Computed values

crystal; space group; case; theory; atomic volume [A^3/atom]; expt.
V₂Hf₂C₃; R3m; -; SG4; 12; -
Ti₆AgIn; Pm-3; external pressure of 1.5 GPa; AM05; 17; -
NiGeF₄; C2/c; external pressure of 3 GPa; MACE-MPA-0 (machine-learned potential); 13; -
HfSiS; P4/nmm; -; PET-MAD-S 1.6 (machine-learned potential); 17; volume 16.52 Å³/atom (diffraction)
MoPdSi; Pnma; -; DFT-PBEsol; 14; -
Hf3Si3N8; R3; -; PET-OMAD-S (machine-learned potential); 12; -
C₆H₄Br₂O₂S; Pc; -; r2SCAN+D3(BJ)-ATM; 14; -
Ti4Ga2Sn5Ge; Cm; -; DFT-PBEsol; 19; -
Ni₃Au₂AgSb₂; Amm2; -; DFT-PBEsol; 16; -
scheelite-type yttrium orthovanadate; I4₁/a; external pressure of 1.5 GPa; DFT-HSE06; 12; YVO4 (I41/amd) at ambient pressure: volume 13.28 Å³/atom (diffraction)
AgCu2VSe4; P-42m; -; MACE-MPA-0 (machine-learned potential); 25; -
VNi₃Se₄; P-42m; -; SG4; 18; -